Computed values

- tetragonal GePt4Si2SnSr2 in #115: optB88-vdW computed band gap 0.00 eV
- Ti2MnRh2CoAl2 in P-4m2: HSE computed band gap 0.00 eV
- triclinic C8H26Al2N4 in #2, at p = 3 GPa: GW (G0W0 from PBE) computed band gap 5.96 eV
- beta-SSn, uniaxially strained by +1.6% along [010], zero transverse strain: HSE computed band gap 0.59 eV; vs experimental value: unstrained SSn (orthorhombic, distorted NaCl): band gap 1.09 eV (300 K, direct)
- orthorhombic PSeSiTeY4 in #74, C2/m-type order, 50% pairs of dissimilar atoms: HSE computed band gap 0.00 eV
- triclinic CoFe10Pt in #2: MS-B86bl computed band gap 0.00 eV
- orthorhombic Sc2Se2Te in #71: r2SCAN0 computed band gap 2.33 eV
- trigonal Pb3Se9SrTa2 in #164: GGA-PBEsol (remark: doubtful: the gap is so narrow that the bands may be crossed or inverted) computed band gap 0.03 eV
- rhombohedral S2ScSr in #166, using the CaScS2 cell parameters: HSE computed band gap 0.00 eV
- Ti3Mo4 in I4/mmm: r2SCAN-L computed band gap 0.00 eV
- orthorhombic Ag2Al in #59, (001) biaxial strain, ε = -0.5%: MS0 computed band gap 0.00 eV
- tetragonal InN2Zr in #123: r²SCAN computed band gap 0.00 eV
- Y2ScInSb4 in I-4m2: HSE computed band gap 0.00 eV
- wolframite-type MoNiO4, ε_[010] = +1.6%, uniaxial: M06-SX computed band gap 3.88 eV; vs experimental value: unstrained MoNiO4 (P2/c): band gap 1.7 eV (polycrystal, 295 K, optical reflectance edge)
- tetragonal Co3Cu6Ni2Rh in #139: HSE computed band gap 0.00 eV
- orthorhombic CaN2Ti in #59: HSE computed band gap 1.83 eV